crystal & symmetry & system & functional & r2SCAN Boltzmann-transport lattice thermal conductivity κl along the best-conducting direction at 300 K [W/(m K)] & average lattice thermal conductivity κL at 300 K without isotope scattering (Boltzmann transport equation, r2SCAN) [W/(m K)] & fractional four-phonon contribution to the inverse lifetime of heat-carrying phonons at 300 K from Boltzmann transport theory at the r2SCAN level [%] & Λ50 at 300 K (phonon BTE, r2SCAN) [nm] & r2SCAN phonon thermal conductivity in the a direction at 300 K from Boltzmann transport theory [W/(m K)] & κL along b at 300 K (r2SCAN, phonon BTE) [W/(m K)] & measured \\
\hline
SrWO4 & P21/c & temperature: 300 & r2SCAN & 0.94 & 0.86 & 30.8 & 1.4 & 0.87 & 0.80 & SrWO4 (I41/a): thermal conductivity = 3.133 W/(m K) (in the basal plane, 303.15 K, laser flash diffusivity with DSC specific heat) \\
Rb2KCd7TlIn3Sb13 & Cm & temperature: 300 & r²SCAN+rVV10 & 0.33 & 0.31 & 21.0 & 4.7 & 0.30 & 0.33 & - \\